First-principles data

Crystal; Symmetry; System; Functional; Atomic volume [Å³ per atom]; lab value
ZrMoSb; I4/mmm; -; r2SCAN; 21.2; -
RbAgBi2O4; P-3m1; -; r2SCAN; 18.5; -
Cs2WTe4; P21/m; -; r²SCAN+rVV10; 43.0; -
SnIrSe; P21/c; -; r2SCAN; 20.4; -
Rb2NaErF6; Fm-3m; -; r2SCAN; 16.9; -
ZnGa2TiN4; P-42m; -; r2SCAN; 11.6; -
NaCaSb; Pnma; -; r2SCAN; 31.5; -
Li8TeO6; R-3; -; r2SCAN; 9.3; -
CaO; P63/mmc; -; r²SCAN+rVV10; 13.7; CaO (Fm-3m): volume 13.97 Å³/atom (293 K, diffraction)
Cs3LiAg2Te3; P3m1; -; r2SCAN; 37.9; -
La2PdPtP2; P-6m2; -; r2SCAN; 21.2; -
CsLiBe2Cl6; P1; -; r²SCAN+rVV10; 23.2; -
CaAuAs; F-43m; -; r²SCAN+rVV10; 23.0; -
YSb2O4I; P4/mmm; -; r2SCAN; 17.4; -
ThSi2-type yttrium disilicide; I41/amd; -; PBEsol; 18.7; YSi2 (P6/mmm): volume 17.71 Å³/atom (diffraction)
TiPd2; I4/mmm; -; r2SCAN; 15.2; -
hexagonal GST; P-3m1; -; r²SCAN+D4; 30.0; -
Nb2CN; I41/amd; -; r2SCAN; 11.0; -
D022 TaAl3; I4/mmm; -; r2SCAN; 15.6; volume 15.75 Å³/atom (293 K, diffraction)
rhombohedral indium oxide; -; -; r2SCAN; 12.8; volume 12.61 Å³/atom (diffraction)
Sc4Zr4Pt7Cu; P4/mmm; spin-paired calculation; r2SCAN; 18.0; -
BaMgSn2; Cmcm; -; r2SCAN; 31.7; -
calcium cyanamide; R-3m; -; r2SCAN; 14.6; volume 14.54 Å³/atom (diffraction)
sodium oxide; Fm-3m; -; HSE06+D3; 13.0; volume 14.25 Å³/atom (diffraction)